First-principles data

Task: estimate the TASK result for Hg2SnSiP4 in Ama2.
Answer: computed energy gap 0.00 eV

Task: estimate the DFT (r2SCAN) result for Ta5Fe in Cmmm (spins alternating (010) planes).
Answer: atomic volume 16.9 Å3/atom

Q: What does HSE06+BSE give for K2SnF6 in P-31m?
A: The ground-state direct-exciton binding energy is 3.151 eV, the E_opt (first bright exciton) is 5.340 eV and the index of refraction at 589 nm (excitons included) is 1.458.

Q: What does SevenNet-l3i5 (machine-learned potential) give for ZrPt6Ag in Amm2?
A: The Hill-averaged shear modulus G_H is 57.63 GPa, the E_VRH is 158.1 GPa, the highest Γ-point phonon frequency of the simulation cell is 194.9 cm-1, the total energy with respect to the P4/mmm-ordered phase is -7.672 meV/atom, the ν_H is 0.372 and the polycrystalline longitudinal sound velocity is 4.040 km s⁻¹.

Task: estimate the DFT (r2SCAN) result for TaCu5 in P-62m.
Answer: atomic volume 12.6 Å3/atom

Q: What does r2SCAN+D3(BJ) give for C4H8N2O2Se in P-1 (+1% biaxial strain in the (010) plane) (remark: doubtful)?
A: The harmonic mean of the directional hole effective masses is 3.883 m_e.

Task: estimate the PET-OMAD-S (machine-learned potential) result for orthorhombic MnAl6 (-2.25% uniaxial strain along [001]).
Answer: strain energy E_s 3.240 meV/atom and uniaxial stress (tension positive) -3.166 GPa

Q: What does DFT (r2SCAN) give for Ni6PtGe4 in P3m1?
A: The atomic volume is 13.1 Å3/atom.

Q: What does MACE-MPA-0 (machine-learned potential) give for BaNb6O16 in Amm2?
A: The heat of formation is -2.78 eV atom⁻¹.

Task: estimate the PET-OMat-S (machine-learned potential) result for Cr3Cu in P63/mmc.
Answer: Hill-averaged shear modulus G_H 63.34 GPa, E_VRH 169.9 GPa, ν_H 0.341, polycrystalline longitudinal sound velocity 5.819 km s⁻¹, isotropic aggregate V_S 2.857 km s⁻¹ and Debye temperature from elastic constants 420.2 K

Q: What does HSE06+D3(BJ) give for α-Bi2SeO5?
A: The computed energy gap is 4.09 eV.

Task: estimate the MS0 result for CuAlS2 in P-4m2.
Answer: atomic volume 18.3 Å3/atom
In experiments on CuAlS2 (I-42d), the volume is 18.57 Å³/atom (diffraction).

Task: estimate the DFT (r2SCAN) result for BeHg3SeTe3 in Amm2 (at 3 GPa).
Answer: median optical transition energy E_med 3.517 eV

Q: What does r2SCAN+D3(BJ) give for In4SSe3Te2 in R3m (on the lattice of Sb4SSe3Te2)?
A: The avg. NN distance r_NN is 2.775 angstrom and the d_avg (In site to first-shell neighbours) is 2.848 angstrom.

Task: estimate the PET-OMat-S (machine-learned potential) result for Ag2HgSiSe3Te in Cm (-0.75% biaxial strain in the (010) plane).
Answer: atomic volume 27.9 Å3/atom

Q: What does MS-B86bl give for YLuSi2 in Amm2?
A: The average DOS within approximately ±0.2 eV of the Fermi level is 0.475 states/eV per atom and the average v_F is 4.864 10⁵ m/s.

Q: What does DFT (r2SCAN) give for Co2SiGe in Cm (-1.6% uniaxial strain along [001])?
A: The average DOS within approximately ±0.2 eV of the Fermi level is 0.530 states/eV per atom, the strain energy E_s is 3.211 meV/atom and the uniaxial stress (tension positive) is -5.243 GPa.

Q: What does SevenNet-0 (machine-learned potential) give for Ga3Al2P4As in R3m?
A: The heat of formation is -0.50 eV atom⁻¹.

Task: estimate the HSE12s+SOC result for Sc6Bi2SbTe3 in C2/m (-4.5% biaxial strain in the (001) plane, other dimensions held).
Answer: average DOS within approximately ±0.4 eV of the Fermi level 0.408 states/eV per atom

Q: What does DFT (r2SCAN) give for La2Ni4InSi3 in P-4m2 (-4.5% uniaxial strain along [100])?
A: The lattice parameter c is 10.16 angstrom, the density is 7.024 g/cm³, the avg. NN distance r_NN is 2.522 angstrom, the d_min(La–first shell) is 3.073 angstrom, the maximum first-shell bond length around lanthanum is 3.648 angstrom and the mean transverse strain ε_trans is 1.570 %.

Q: What does MGGAC give for Rb2PdH6 in Fm-3m (-1% biaxial strain in the (001) plane) (remark: doubtful)?
A: The harmonic mean of the directional hole effective masses is 3.959 m_e.

Q: What does rev-vdW-DF2 give for InBiSb2S3Te3 in Cm (Cm order with 67% unlike pairs)?
A: The atomic volume is 28.8 Å3/atom.

Task: estimate the DFT (r2SCAN) result for Ti5ZnCd2 in I4/mmm.
Answer: computed energy gap 0.00 eV

Task: estimate the DFT (PBEsol) result for Lu2SSe2 in Immm.
Answer: electron effective mass m* 0.33 m_e

Task: estimate the hybrid DFT (HSE06) result for Zn3P2O8 in P-1 (-2.25% uniaxial strain along [010], other dimensions held).
Answer: avg. NN distance r_NN 1.630 angstrom, d_min(P–first shell) 1.519 angstrom and maximum first-shell bond length around phosphorus 1.547 angstrom

Task: estimate the r2SCAN0 result for Al2B6N5P3 in P3m1 (+2% uniaxial strain along [1-100]).
Answer: computed energy gap 1.69 eV

Q: What does DFT (PBEsol) give for perovskite TlMnF3 (-1% uniaxial strain along [001]) (remark: doubtful)?
A: The harmonic mean of the directional hole effective masses is 2.842 m_e.

Q: What does evGW@r2SCAN give for SnCl2F in I4/mmm (on the lattice of PbCl2F)?
A: The computed minimum direct band gap is 5.456 eV.

Q: What does vdW-DF-cx give for Ta3NbO10 in Cm (-1.6% biaxial strain in the (001) plane)?
A: The electron effective mass m* is 0.70 m_e.

Q: What does HSE06+D3 give for C12H10Cl2HgN2O4 in P-1?
A: The computed minimum direct band gap is 3.739 eV.

Q: What does DFT (LDA) give for IrCo2Ni2Si10 in R3m?
A: The average DOS within approximately ±0.4 eV of the Fermi level is 0.223 states/eV per atom.

Q: What does DFT (PBEsol) give for LaMn2GeSi in I4mm (+1% biaxial strain in the (001) plane)?
A: The atomic volume is 17.1 Å3/atom.